First-principles data

Crystal  Functional  Average volume per atom [Å3/atom]  expt.
half-Heusler ScAuSn  r2SCAN  22.5  volume = 22.04 Å³/atom (diffraction)